Calculations on Au (gold) with r²SCAN yield an a-axis length of 4.124 Å, a theoretical density of 18.65 g/cm^3, a mean nearest-neighbor separation of 2.916 Å, a smallest first-neighbour distance of gold of 2.916 Å and a longest Au–neighbour distance in the first coordination sphere of 2.916 Å. Experiment gives it a = 4.078 Å (fcc) and a density of 19.3 g/cm³ (fc cubic, 293 K).
With GGA-PBEsol, we obtain for CuOSSc in P4/nmm, tetragonal (at 5 GPa) a computed min. direct gap of 1.678 eV.
With PET-OMAD-S (machine-learned potential), we obtain for Ca₂O₁₀SiSnTi₂ in C2, monoclinic (+2.25% biaxial strain in the (010) plane) (remark: without LO-TO splitting) a top zone-centre optical mode of 889 cm-1.
Calculations on Pt2CoNi in C2/m with GGA-PBEsol yield a Poisson's ratio from the Hill-averaged bulk and shear moduli of 0.298, a longitudinal sound velocity v_l (polycrystalline) of 5.060 km/s, an isotropic aggregate V_S of 2.716 km/s and a Debye temperature Θ_D from the average sound velocity of 383.6 K.
With N12, we obtain for IORb₃ in Pm3̄m, cubic (remark: doubtful) a static dielectric constant of 13.
Calculations on Li₂AuBr (lithium gold bromide) in Fm3̄m, cubic with r²SCAN yield an E_form of -0.8 eV per atom.
With PBEsol+DMFT, we obtain for intermetallic PtNi₄ in I4/m, tetragonal (-4.5% uniaxial strain along [110]) a max. long-lived d moment (PM state) of 0.326 Bohr magnetons, a maximum short-time (τ = 0) d-shell moment of 1.051 Bohr magnetons and a m*/m_band of 2.039.
With PET-OMAD-S (machine-learned potential), we obtain for wurtzite mercury telluride a volume per atom of 35 Å^3/atom. In experiments on HgTe (F-43m), the volume is 33.50 Å³/atom (diffraction).